DFT results

Sr3Fe2PbO9 (P-3m1); DFT-HSE06; theoretical bandgap energy: 0.00 eV
Cs2AuCuSeS (P1); DFT-PBEsol (remark: doubtful: it relaxed to a cell whose proportions differ from the given one's by over 8%); theoretical bandgap energy: 1.34 eV
Sr2ZnAsBi (Cmc21); DFT-PBEsol (remark: doubtful: the gap is so narrow that the bands may be crossed or inverted); theoretical bandgap energy: 0.03 eV
(101) FePt5 surface (P4/mmm), 8.0 Å thick film; DFT-PBEsol; theoretical bandgap energy: 0.00 eV
Sn4PbHgSe6 (C2/m); BEEF-vdW; theoretical bandgap energy: 0.00 eV
(001) LiMgCl2Br surface (P21/m), 9.0 Å thick film; HISS+SOC; theoretical bandgap energy: 6.35 eV
(11-20) NbMoN2 surface (P63/mmc), 4.3 Å thick film; DFT-PBEsol; theoretical bandgap energy: 0.00 eV
(110) Mg2Nb2O7 surface (C2/m), 10.4 Å thick film; r2SCAN+SOC; theoretical bandgap energy: 3.69 eV
(010) Cu2GeS3 surface (Imm2), 5.5 Å thick film; DFT-r2SCAN; theoretical bandgap energy: 0.18 eV [lab value: bulk Cu2GeS3 (Cc): band gap = 1.59 eV (exciton photoluminescence)]
(010) Hg3Zn2Se2Te3 surface (Cm), 4.3 Å thick film; DFT-PBEsol; theoretical bandgap energy: 1.63 eV
Rb2TeO2F4 (C2/m); GW (G0W0 from r2SCAN); theoretical bandgap energy: 7.01 eV
Nb2WMo2S10 (Cm); OFR2; theoretical bandgap energy: 0.00 eV